DFT results

| formula | symmetry | case | method | remark | result | lab value |
|---|---|---|---|---|---|---|
| Pt3PdNi4 | P4mm | - | DFT-r2SCAN | - | average DOS within approximately ±0.2 eV of the Fermi level 0.988 states/eV per atom; degree of spin polarisation around EF -63.84 %; largest atomic spin magnetic moment 1.018 μ_B; M_orb for the most magnetic atomic species 0.045 μ_B | - |
| monoclinic ReOF4 (rhenium oxytetrafluoride) | C2/c | - | r2SCAN+rVV10 | - | unit-cell edge length a 18.23 angstrom; b-axis lattice constant 5.490 angstrom; unit-cell parameter c 14.29 angstrom; calculated density 5.646 g/cm^3; mean nearest-neighbour distance 1.799 angstrom; angle between the a and c axes of the conventional cell 113.7 ° | a = 19.01, b = 5.57, c = 14.72 Å (single crystal, single-crystal diffraction, on the paper's own axes) |
| HfNi4S4 | I-42m | - | DFT-r2SCAN | - | elastic stiffness constant C33 144.7 GPa; elastic stiffness constant C44 28.72 GPa; polycrystalline Poisson's ratio ν (Hill average) 0.379; longitudinal wave speed cL in a polycrystal 4.944 km/s; polycrystalline shear wave velocity 2.182 km/s; Debye temperature from elastic constants 288.4 K | - |
| orthorhombic Li2HgSiS2Se2 | Fmm2 | - | DFT (LDA) | - | Debye temperature from elastic constants 233.9 K | - |
| orthorhombic VCrB2 | Amm2 | +1.5% biaxial strain in the (001) plane | DFT-r2SCAN | - | distance from Cr to its farthest first-shell neighbor 2.280 angstrom; ε⊥ (normal to the (001) plane) -0.653 % | - |
| tetragonal Ta5Mn4Ir | P4/mmm | - | DFT-PBEsol | - | cell volume per atom 14.3 Å^3/atom | - |
| trigonal ordered NbSnS3.5Se0.5 | P3m1 | - | r2SCAN+rVV10 | doubtful: it includes the strain energy of another functional's geometry | formation energy from the elements -0.71 eV atom⁻¹ | - |
| hexagonal TlIrS2 | P6_3/mmc | - | HISS | - | cell volume per atom 20.2 Å^3/atom | - |
| orthorhombic PbNa2GeO4 | I222 | - | DFT-r2SCAN | doubtful | electron effective mass 0.74 m_0 | - |
| rhombohedral AsNi2GaO6 | R3 | on the lattice of SbNi2GaO6 | DFT-HSE06 | - | calculated band gap Eg 2.61 eV | - |
| tetragonal AlTi4Mo5 | P4/mmm | - | DFT (LDA) | doubtful | average DOS within approximately ±0.2 eV of the Fermi level 1.211 states/eV per atom | - |
| tetragonal Ru2Co2Ag | I4mm | - | DFT-PBEsol | - | average DOS within approximately ±0.2 eV of the Fermi level 1.281 states/eV per atom; degree of spin polarisation around EF 5.68 %; polycrystalline shear modulus in the Voigt-Reuss-Hill approximation 107.9 GPa; Hill-averaged Young's modulus 279.6 GPa; elastic stiffness constant C11 409.6 GPa; elastic stiffness constant C12 112.8 GPa | - |
| orthorhombic ZnTiO3 (zinc metatitanate) | Pnma | - | DFT-r2SCAN | - | calculated density 5.373 g/cm^3; mean nearest-neighbour distance 1.969 angstrom; unit-cell edge length a 5.204 angstrom; b-axis lattice constant 7.506 angstrom; unit-cell parameter c 5.103 angstrom; ⟨dNN⟩ (Zn site, 8-fold coordination) 2.341 angstrom | ZnTiO3 (R-3): density 5.16 g/cm³ |
| tetragonal Pd5SnPb | P4/mmm | - | DFT-r2SCAN | - | average DOS within approximately ±0.2 eV of the Fermi level 0.242 states/eV per atom | - |
| tetragonal CaC2 (calcium carbide) | I4/mmm | - | DFT-r2SCAN | doubtful: it includes the strain energy of another functional's geometry | formation energy from the elements -0.21 eV atom⁻¹ | formation enthalpy -59.8 kJ/mol, or -0.207 eV/atom (C11, 298 K) |
| tetragonal Ba2Ag3Se2P2 | I4/mmm | - | vdW-DF-cx | - | formation energy from the elements -0.63 eV atom⁻¹ | - |
| tetragonal LaMnGe | P4/nmm | +1% uniaxial strain along [001] | DFT-PBEsol | - | calculated band gap Eg 0.00 eV | - |
| tetragonal ordered Sr2.5Ca0.5Cd2 | P4/mmm | +2% biaxial strain in the (001) plane, other dimensions held | DFT-r2SCAN | - | mean nearest-neighbour distance 3.584 angstrom; shortest Ca–neighbor distance in the first coordination shell 4.134 angstrom; distance from Ca to its farthest first-shell neighbor 4.204 angstrom | - |
| ZrVN2 | P3m1 | - | PET-OMat-S (machine-learned potential) | - | bulk modulus B0 231 GPa | - |
| tetragonal Mn2IrZn2PtAl2 | P-4m2 | - | DFT-PBEsol | - | formation energy from the elements -0.34 eV atom⁻¹ | - |
| C10H18 | P21/c | at 1 GPa | rVV10 | - | cell volume per atom 6.8 Å^3/atom | C10H18 (P21/c) at ambient pressure: volume 7.68 Å³/atom (100 K, diffraction) |
| YTlSe2 | R-3m | - | DFT-r2SCAN | - | formation energy from the elements -1.63 eV atom⁻¹ | - |
| VCo2Ga | Fm-3m | - | DFT-r2SCAN | - | average DOS within approximately ±0.2 eV of the Fermi level 0.294 states/eV per atom; average Fermi velocity 3.344 10⁵ m/s; degree of spin polarisation around EF 95.82 %; polycrystalline shear modulus in the Voigt-Reuss-Hill approximation 108.1 GPa; Hill-averaged Young's modulus 277.0 GPa; elastic stiffness constant C11 299.4 GPa | - |
| tetragonal IrAlO4 | I4_1md | +2% uniaxial strain along [110], other dimensions held | MACE-MPA-0 (machine-learned potential) | - | E_strain 2.920 meV per atom; uniaxial tensile stress (negative in compression) 4.580 GPa | - |